Computed values

crystal, space group, method, result, experimental value
TlSnSeCl, "Pmmn, No. 59", optB86b-vdW, average volume per atom 28.4 Å^3/atom, -
CaNiGe, Pnma, "r2SCAN, from the optical spectrum", ħω_p (Drude) 3.61 eV, -
Ba₂Pt₃, "Cmce, No. 64", "r2SCAN+rVV10, from the optical spectrum", ħω_p (Drude) 2.52 eV, -
cadmium telluromolybdate (CdMoTeO₆), "P4̄2₁m, No. 113", "r2SCAN, of the electrons alone, at long wavelengths", optical anisotropy Δn 0.230; n 2.113, "size of the birefringence = 0.2868 (at 514 nm, optically negative, ordinary less extraordinary index)"